When MgCd2Zn2O5 (C2/m) is calculated with PBE, the calculated VBM–CBM gap is 0.3 eV.
When Ni2PtCuAl2 (P-4m2) is calculated with PET-OMat-S (machine-learned potential), the average volume per atom is 16 Å³ per atom.
When ordered Ge0.25Si0.75O2 (Immm, #71) (+2.25% biaxial strain in the (001) plane) is calculated with PBE, the calculated VBM–CBM gap is 3.4 eV.
We ran PET-OMat-S (machine-learned potential) on geikielite (MgTiO3) (R-3, #148) (-3% uniaxial strain along [11-20]) and found that its ΔE vs. the undeformed cell is 6.996 meV/atom and its uniaxial stress (tension positive) is -6.870 GPa.
We ran SCAN on PbGeO2 (Cmc21, #36) and found that its calculated VBM–CBM gap is 1.8 eV.
When KScZr2O6 (Pmm2) is calculated with LAK, the average volume per atom is 15 Å³ per atom.
We ran MACE-MPA-0 (machine-learned potential) on Fe3Co2 (Fmmm) (+2% biaxial strain in the (100) plane) and found that its ΔE vs. the undeformed cell is 5.510 meV/atom and its average in-plane stress (σxx + σyy)/2 (tensile > 0) is 3.881 GPa.
When Mo3Pd (Pm-3m, #221) is calculated with EAM (force field), the average volume per atom is 17 Å³ per atom.
We ran PBE on Ti2InC MAX phase and found that its formation enthalpy is -0.7 eV atom⁻¹.
We ran r2SCAN+D3(BJ)-ATM on Cs3Bi (Fm-3m, #225) (at 2 GPa) and found that its εs is 13.
When face-centered cubic Ni is calculated with r²SCAN, the bulk modulus is 215 GPa. Experiment gives Ni (Fm-3m) a bulk modulus of 176 GPa (polycrystal, annealed, commercial purity).
When HfSnS4 (P3m1) (+2% biaxial strain in the (0001) plane) is calculated with GW (G0W0 from LDA), the calculated VBM–CBM gap is 1.9 eV.
We ran HSE06 on CaSe (Fm-3m, #225) (on the lattice of PbSe) and found that its calculated Eg^dir is 3.793 eV. Experiment gives unstrained CaSe (NaCl structure, Fm-3m) a smallest direct gap of 4.9 eV (2 K, at X).
We ran rSCAN on PbSiC2 (P3m1, #156) and found that its calculated VBM–CBM gap is 0.6 eV.
When Co3IrSi4 (R3) is calculated with r²SCAN, the average volume per atom is 11 Å³ per atom.
We ran PBE+D3(BJ) on ScSe (P-3m1, #164) and found that its average volume per atom is 22 Å³ per atom. Measurements on ScSe (Fm-3m) find a volume of 20.09 Å³/atom (diffraction).